Computed values

Compound  Space group  Case  Functional  Remark  Workfunction [eV]  observed
IrO2 (100) surface  No. 136  11.4 Å thick film  DFT-LDA  -  6.5  -
Ti2Ga  P63/mmc  (10-10) surface, 15.5 Å film  DFT (PBEsol)  -  3.9  -
PdF4 (110) surface  No. 109  9.3 Å thick film  DFT (PBE)  -  8.5  -
VSnS2Se2  No. 6  sheet, 1 ML  PBE+D3(BJ)  doubtful  5.5  -
WGe2 (001) surface  No. 139  4.1 Å thick film  WC  -  4.6  -
Co3Pd2  -  (001) film, slab thickness ca. 8 Å, Miller indices {210} in the underlying cubic lattice, Cu substitution at the outermost Pd positions  WC  -  4.5  -
MnP-type NiSi (001) surface  No. 62  13.7 Å thick film  vdW-DF-C09  -  4.3  NiSi (Pnma): work function = 4.82 eV
Al2Cu (100) surface  No. 12  13.4 Å thick film  DFT-LDA  -  4.4  -
TaAsBr  -  Ge dopant on an As site in a sheet, 25% Ge doping  DFT (PBEsol)  doubtful  3.5  -
CoRhAl (11-20) surface  No. 156  4.0 Å thick film  AM05  -  4.0  -
MnNiAl2 (110) surface  No. 123  5.9 Å thick film  DFT (PBEsol)  -  4.7  -
Sn2GeS2Se4  -  As dopant on a Se site (site 1 of 4) in a sheet, 25% As doping  DFT (PBE)  doubtful  4.4  -
PdSe2  Pa-3  (010) surface, 12.5 Å film  DFT (PBEsol)  -  5.1  PdSe2 (puckered pentagonal layered, Pbca): work function = 4.88 eV (film, 20 layers, Kelvin probe force microscopy)
Ag3Au  -  (111) film, ~9 Å thick  revPBE  -  4.4  -
CaGe (001) surface  No. 63  11.8 Å thick film  DFT-LDA  -  3.7  -
YB2  -  (11-20) film, ca. 12 Å thick, outermost yttrium exchanged for lutetium  PBE+rVV10L  -  3.4  -